Computed values

Q: What does r2SCAN give for a neutral O vacancy defect (Vac(O)) in tetragonal nickel cobalt oxide (NiCo2O4) (I41/amd, No. 141) (28-atom cell)?
A: The density of electronic states g(E) within roughly 0.4 eV on either side of the Fermi level is 0.087 states/eV per atom, the near-EF spin polarization is -75.93 %, the total spin moment per cell is 8 μB and the largest atomic spin magnetic moment is 1.579 μB.

Task: estimate the PBEsol+DMFT result for HfMn2Ga5 (C2/m).
Answer: long-time d-shell moment in the paramagnet (maximum over sites) 2.728 μB and max. instantaneous d moment 3.094 μB

Task: estimate the r2SCAN result for neutral Mn on the Ti site (Mn(Ti)) in tetragonal Ti4MnSe8 (I-4m2, No. 119) (26-atom cell).
Answer: density of electronic states g(E) within roughly 0.4 eV on either side of the Fermi level 0.439 states/eV per atom, near-EF spin polarization 67.88 %, total spin moment per cell 16.97 μB and largest atomic spin magnetic moment 4.304 μB

Q: What does PBEsol give for the (110) tetragonal NbWMo3 surface (I4mm, No. 107) (8.9 Å film)?
A: The γ_surf is 3.09 J m⁻².

Task: estimate the BEEF-vdW result for monoclinic Lu4As2SbBi (P2/m, No. 10).
Answer: density of electronic states g(E) within roughly 0.4 eV on either side of the Fermi level 0.173 states/eV per atom

Task: estimate the HISS result for orthorhombic Hf3TaSiC (Aem2, No. 39).
Answer: density of electronic states g(E) within roughly 0.4 eV on either side of the Fermi level 0.292 states/eV per atom

Q: What does PET-MAD-S 1.6+D3(BJ) (machine-learned potential) give for monoclinic diindium pentatelluride (In2Te5) (C2/m, No. 12)?
A: The bulk modulus K is 20 GPa.

Q: What does r2SCAN give for a neutral Sn interstitial in Sn3BiTe4 (R-3m) (32-atom cell, from the pure elements)?
A: The E_f is 1.99 eV.

Task: estimate the PBEsol result for the (001) cubic LaCrF6 surface (Fm-3m, No. 225) (12.6 Å film).
Answer: magnetization M 0.38 μB/atom

Q: What does LDA give for the (100) surface of BaScSi (P4/nmm) (11.9 Å film)?
A: The density of electronic states g(E) within roughly 0.2 eV on either side of the Fermi level is 1.120 states/eV per atom.

Task: estimate the PET-OMat-S (machine-learned potential) result for Hf2PSe (R3m).
Answer: polycrystalline shear modulus in the Voigt-Reuss-Hill approximation 55.12 GPa, Young's modulus E in the Hill approximation 141.9 GPa, elastic stiffness c11 167.0 GPa, elastic stiffness c12 53.48 GPa, elastic stiffness c13 100.8 GPa and elastic stiffness c33 176.5 GPa

Task: estimate the r2SCAN+D3(BJ) result for orthorhombic selenium(IV) oxide (SeO2) (Pmc21, No. 26).
Answer: average volume per atom 14.0 Å³/atom
As measured, SeO2 (P42/mbc) has a volume of 14.65 Å³/atom (173 K, diffraction).

Q: What does PBEsol give for Te substituting for Se (site 1 of 2) in AuBiOSe (P21) (1 in 8)?
A: The lattice parameter a is 5.654 angstrom, the unit-cell parameter b is 5.751 angstrom, the c lattice constant is 10.38 angstrom, the mean dopant-site bond length (CN = 2) is 2.617 angstrom and the ΔV/V (per-atom volumes) is 1.338 %.

Q: What does TM give for a (11-20)-oriented slab of palladium monotelluride (PdTe) (about 10 Å thick, with Fe for the outermost Pd)?
A: The electron work function is 4.56 eV.

Task: estimate the r2SCAN+SOC result for the (001) surface of Zr2AuC (Cmcm) (4.7 Å film).
Answer: calculated VBM–CBM gap 0.00 eV

Q: What does r2SCAN give for a neutral Cd vacancy (site 1 of 3) in Cd3Zn3STe5 (P1) (24-atom cell, from the pure elements)?
A: The E_f is 2.72 eV.

Q: What does PBEsol give for the (10-10) trigonal CaAu2AgZn2 surface (P-3m1, No. 164) (7.7 Å film)?
A: The γ_surf is 1.23 J m⁻².

Q: What does HSE06 give for monoclinic Fe2BiSb3F16 (Cm, No. 8)?
A: The theoretical density is 4.860 g/cm³, the average nearest-neighbor distance ⟨dNN⟩ is 2.044 angstrom, the lattice parameter a is 11.59 angstrom, the unit-cell parameter b is 7.151 angstrom, the c lattice constant is 9.746 angstrom and the conventional unit cell angle β is 123.1 deg.

Q: What does r2SCAN+D3(BJ) give for monoclinic Sn3GeSSe7 (Cm, No. 8) (remark: doubtful)?
A: The hole conductivity effective mass (directional harmonic mean) is 0.411 m₀.

Q: What does PBEsol give for the (11-20) surface of SrFeO6I (P312) (5.2 Å film) (remark: not the ground state; doubtful: two programs disagree under PBEsol)?
A: The magnetization M is 0.11 μB/atom.

Task: estimate the LDA result for Fe at the S position (Fe(S)) (site 1 of 3) in monoclinic zirconium trisulphide (ZrS3) (P21/m, No. 11) (4.17% Fe).
Answer: calculated largest energy gap near the Fermi level 0.390 eV and calculated highest occupied to lowest unoccupied eigenvalue gap 0.390 eV
In the lab, undoped ZrS3 (monoclinic, P21/m) shows an optical gap of 2.17 eV (single crystal, optical transmission).

Q: What does optB88-vdW give for the (0001) trigonal Ru2Co surface (P-3m1, No. 164) (6.3 Å film)?
A: The magnetization M is 0.21 μB/atom.

Task: estimate the PBEsol+DMFT result for the (110) tetragonal CoPtCu2 surface (P4mm, No. 99) (3.8 Å film).
Answer: calculated VBM–CBM gap 0.00 eV

Q: What does PBEsol give for the (10-10) wurtzite indium(III) nitride surface (P63mc, No. 186) (12.3 Å film)?
A: The EA is 4.98 eV.
Experiment gives InN (P63mc) an electron affinity of 5.8 eV (approximate value).

Task: estimate the HSE06 result for the (010) monoclinic Rb2CaBr4 surface (C2/m, No. 12) (10.8 Å film).
Answer: ionization potential (IP) 6.78 eV

Q: What does HSE06 give for Te at the I position (Te(I)) in a sheet of InPbClI2 (25% Te)?
A: The calculated highest occupied to lowest unoccupied eigenvalue gap is 0.000 eV.

Q: What does MACE-MPA-0 (machine-learned potential) give for a neutral Ir vacancy defect (Vac(Ir)) in rhombohedral RuIrNi2Al4 (R-3m, No. 166) (32-atom cell, from the pure elements)?
A: The E_f is 1.77 eV.

Task: estimate the r2SCAN result for the (110) tetragonal V2Mo surface (I4/mmm, No. 139) (10.6 Å film).
Answer: γ_surf 2.70 J m⁻²

Task: estimate the r2SCAN result for monoclinic Y7In2Se3 (C2/m, No. 12).
Answer: density of electronic states g(E) within roughly 0.4 eV on either side of the Fermi level 0.758 states/eV per atom

Task: estimate the HSE06 result for vanadium at the Nb position in m-lanthanum orthoniobate (1 in 4).
Answer: calculated largest energy gap near the Fermi level 4.854 eV and calculated highest occupied to lowest unoccupied eigenvalue gap 4.854 eV
When undoped LaNbO4 (monoclinic fergusonite, C2/c) is measured, the band gap is 4.35 eV (powder, UV-vis diffuse reflectance).

Task: estimate the PBEsol result for F at the C position (F(C)) (next to 3 Al and 3 Zr) in rhombohedral Al4Zr2C5 (R-3m, No. 166) (1 in 20).
Answer: substitution energy E_sub -2.89 eV

Q: What does PET-MAD-S 1.6 (machine-learned potential) give for Ac at the Ba position (Ac(Ba)) in orthorhombic barium yttrium oxide (BaY2O4) (Cmcm, No. 63) (1 in 4)?
A: The substitution energy E_sub is -0.10 eV.